Simulation summary

HSE06@PBE gives orthorhombic tridymite (silica) (C2221) (+0.75% equibiaxial strain in (001)) a computed band gap of 7.4 eV. In experiments on SiO2 (P3221), the optical gap is 8.5 eV (the onset of absorption, not the exciton's peak, at 80 K, by optical absorption, on a single crystal).
PET-OMAD-S (machine-learned potential) gives tetragonal ordered Si2.5Ge1.5C (I-4m2) (+2% equibiaxial strain in (001)) a volume of 17 Å³/atom.
PBE predicts that orthorhombic Ti3TaSi4 (Pmmm) (uniaxial strain ε = +0.8% along [100]) has a computed band gap of 0.0 eV.
PBEsol predicts that orthorhombic Ti2MoHfO8 (Cmm2) has a net moment of 0.2 μB/atom.
PBEsol predicts that orthorhombic MnFe4 (Fmmm) has a density of 8.576 g/cm³, a mean distance to the nearest neighbour of 2.403 Å, a lattice constant a of 2.773 Å, a lattice constant b of 3.926 Å, a lattice constant c of 19.80 Å and a mean distance from the Mn site to its 8 nearest neighbours of 2.405 Å.
PBE predicts that thortveitite-type indium disilicate (P = 5 GPa) has a volume of 12 Å³/atom. As measured, In2Si2O7 (C2/m) at ambient pressure has a volume of 11.89 Å³/atom (300 K, diffraction).
revPBE predicts that monoclinic Ga6PAs5 (Cm) (-1.5% equibiaxial strain in (001)) has a computed band gap of 0.6 eV.
MS2 predicts that CoPt (Pm-3m) has a net moment of 1.2 μB/atom. In experiments on CoPt (tetragonal, P4/mmm), the saturation moment per atom is 1.18 μB (low temperature).